Calculated properties

compound, symmetry, system, functional, result, experiment
ThGeTe, I4/mmm, -, r²SCAN, unit-cell parameter a 4.227 Å; c lattice constant 18.42 Å; density 8.723 g/cc; average nearest-neighbor distance 3.103 Å; shortest interatomic distance d_min 2.989 Å, "ThGeTe (tetragonal): density = 8.97 g/cm³ (powder, X-ray density)"
Rh₅PtB₆, R32, -, GGA-PBEsol, unit-cell parameter a 5.926 Å; c lattice constant 11.95 Å, -
Ti₄NbRu₅, P4/m, -, GGA-PBEsol, unit-cell parameter a 6.852 Å; c lattice constant 3.068 Å, -
ordered Zr₀.₅Ti₀.₅O₂, P2₁2₁2, -, GGA-PBE, unit-cell parameter a 4.766 Å; length of lattice vector b 5.132 Å; c lattice constant 5.704 Å; density 4.835 g/cc; average nearest-neighbor distance 1.967 Å; shortest interatomic distance d_min 1.899 Å, "Zr0.5Ti0.5O2 (orthorhombic, Pbcn): density = 5.15 g/cm³ (theoretical density from unit cell)"
germanium diiodide, -, two-dimensional crystal, GGA-PBE, unit-cell parameter a 4.300 Å; vertical height h between the lowest and highest atoms 3.489 Å, -
HfMoN₂, P-6m2, -, GGA-PBEsol, unit-cell parameter a 2.975 Å; c lattice constant 5.498 Å, -
ordered K₁.₅Li₁.₅P₀.₅As₀.₅, R3m, "arsenic-site tellurium, 1 in 4", GGA-PBEsol, "unit-cell parameter a 5.912 Å; c lattice constant 21.80 Å; ⟨d_NN⟩ (dopant site, 3-fold coordination) 2.644 Å; atomic volume change ΔΩ/Ω_0 2.449 %", -
Ba2SrTi3O9, Pm, -, GGA-PBE, unit-cell parameter a 4.062 Å; length of lattice vector b 3.962 Å; c lattice constant 12.19 Å; β (conventional cell) 90.46 °, -
B2 YAu, Pm-3m, -, GGA-PBE, unit-cell parameter a 3.604 Å; density 10.14 g/cc; average nearest-neighbor distance 3.121 Å; mean separation ⟨d⟩ between gold and its 8 closest neighbors 3.121 Å, a = 3.559 Å (diffraction)
ScTaInC, P-6m2, "indium-site lead (next to 6 In and 6 Sc), 25% Pb", GGA-PBE, "unit-cell parameter a 3.248 Å; c lattice constant 14.77 Å; ⟨d_NN⟩ (dopant site, 12-fold coordination) 3.219 Å; atomic volume change ΔΩ/Ω_0 0.473 %", -
CdZn2O3, P63mc, "S substituting for O (next to 4 Zn), 1 in 18", GGA-PBEsol, "unit-cell parameter a 3.360 Å; c lattice constant 16.65 Å; ⟨d_NN⟩ (dopant site, 4-fold coordination) 2.277 Å; atomic volume change ΔΩ/Ω_0 2.751 %", -
stannite CZTS, -, "zinc-site gallium, 1 in 4", GGA-PBEsol, "unit-cell parameter a 5.419 Å; c lattice constant 10.69 Å; ⟨d_NN⟩ (dopant site, 4-fold coordination) 2.298 Å; atomic volume change ΔΩ/Ω_0 0.981 %", -
ordered Cd₀.₅Zn₀.₅O, P4/mmm, -, GGA-PBEsol, unit-cell parameter a 3.205 Å; c lattice constant 4.518 Å; density 7.505 g/cc; average nearest-neighbor distance 2.259 Å; mean separation ⟨d⟩ between cadmium and its 6 closest neighbors 2.264 Å, -
BiInS₃, P2₁/m, -, GGA-PBEsol, unit-cell parameter a 6.537 Å; length of lattice vector b 3.872 Å; c lattice constant 9.790 Å; density 5.630 g/cc; average nearest-neighbor distance 2.636 Å; β (conventional cell) 91.43 °, -
Mn₂IrCoGe₂, P-6m2, -, GGA-PBEsol, unit-cell parameter a 4.148 Å; c lattice constant 5.170 Å; density 10.91 g/cc; average nearest-neighbor distance 2.426 Å; shortest interatomic distance d_min 2.395 Å, -
LaSb₂As₃, Amm2, under +1.5% of biaxial strain in the (10-10) plane (on the ordered crystal's own axes), GGA-PBE, unit-cell parameter a 10.87 Å; length of lattice vector b 4.231 Å; c lattice constant 7.109 Å, -
Cd₃Hg₃Se₂Te₄, P3m1, -, GGA-PBEsol, unit-cell parameter a 4.504 Å; c lattice constant 22.05 Å, -
ordered InTe₀.₅Se₀.₂₅S₀.₂₅, P3m1, under -1% of biaxial strain in the (0001) plane (on the ordered crystal's own axes), PBE+D3(BJ), unit-cell parameter a 4.097 Å; c lattice constant 16.99 Å, -
ThCr2Si2-type BaRh2As2, I4/mmm, "P substituting for As, 1 in 10", r²SCAN, "unit-cell parameter a 4.043 Å; c lattice constant 13.00 Å; ⟨d_NN⟩ (dopant site, 4-fold coordination) 2.318 Å; atomic volume change ΔΩ/Ω_0 -0.758 %", -
PdCdO₃, Cc, -, GGA-PBEsol, unit-cell parameter a 3.448 Å; length of lattice vector b 14.20 Å; c lattice constant 5.363 Å; density 6.764 g/cc; average nearest-neighbor distance 1.964 Å; β (conventional cell) 93.62 °, -
HfWN2, Pmm2, "C substituting for N (next to 4 Hf and 2 W), 1 in 16", GGA-PBEsol, "unit-cell parameter a 2.865 Å; length of lattice vector b 2.934 Å; c lattice constant 5.116 Å; ⟨d_NN⟩ (dopant site, 6-fold coordination) 2.217 Å; atomic volume change ΔΩ/Ω_0 0.337 %", -
Nb2AsP, Imm2, under +2% of biaxial strain in the (001) plane ({001} on the underlying tetragonal axes), GGA-PBE, unit-cell parameter a 3.453 Å; length of lattice vector b 3.502 Å; c lattice constant 11.39 Å, -
ZrTiNbN₃, Imm2, -, GGA-PBEsol, unit-cell parameter a 3.094 Å; length of lattice vector b 4.388 Å; c lattice constant 9.327 Å, -
boron nitride, P-6m2, "nitrogen-site oxygen (site 2 of 2), 1 in 18", rev-vdW-DF2, "unit-cell parameter a 2.511 Å; c lattice constant 6.403 Å; ⟨d_NN⟩ (dopant site, 3-fold coordination) 1.495 Å; atomic volume change ΔΩ/Ω_0 -1.143 %", -
WGe2, I4/mmm, -, GGA-PBE, unit-cell parameter a 3.341 Å; c lattice constant 8.288 Å, "a = 3.32, c = 8.192 Å (powder, diffraction)"
ScInGa₂O₆, R3, "indium-site zinc, 1 in 4", GGA-PBEsol, "unit-cell parameter a 5.170 Å; c lattice constant 14.02 Å; ⟨d_NN⟩ (dopant site, 6-fold coordination) 2.163 Å; atomic volume change ΔΩ/Ω_0 -0.952 %", -
Ga₅AlN₆, Cm, -, GGA-PBEsol, unit-cell parameter a 11.69 Å; length of lattice vector b 3.172 Å; c lattice constant 7.534 Å, -
TaWO₄, Cmmm, "oxygen-site chlorine (next to 1 Ta and 2 W), 25% Cl", GGA-PBEsol, "unit-cell parameter a 6.966 Å; length of lattice vector b 8.035 Å; c lattice constant 2.805 Å; ⟨d_NN⟩ (dopant site, 3-fold coordination) 2.476 Å; atomic volume change ΔΩ/Ω_0 15.23 %", -
In3Al5N8, Pm, "Ti substituting for In (site 1 of 3), 1 in 6", r²SCAN, "unit-cell parameter a 5.690 Å; length of lattice vector b 3.235 Å; c lattice constant 10.50 Å; ⟨d_NN⟩ (dopant site, 4-fold coordination) 2.016 Å; atomic volume change ΔΩ/Ω_0 -1.123 %", -
luzonite-type Ga₀.₇₅In₀.₂₅P, -, "gallium-site zinc, 1 in 12", GGA-PBEsol, "unit-cell parameter a 5.540 Å; ⟨d_NN⟩ (dopant site, 4-fold coordination) 2.352 Å; atomic volume change ΔΩ/Ω_0 -0.412 %", -
Al₂B₃P₅, Cm, -, GGA-PBEsol, unit-cell parameter a 11.63 Å; length of lattice vector b 3.414 Å; c lattice constant 8.498 Å; density 2.716 g/cc; average nearest-neighbor distance 2.051 Å; β (conventional cell) 119.0 °, -
PtCoO₂ delafossite, -, "cobalt-site iron, under -2.25% of biaxial strain in the (0001) plane (on the ordered crystal's own axes), 25% Fe", GGA-PBE, "unit-cell parameter a 2.788 Å; c lattice constant 18.18 Å; ⟨d_NN⟩ (dopant site, 6-fold coordination) 1.899 Å; atomic volume change ΔΩ/Ω_0 0.385 %", -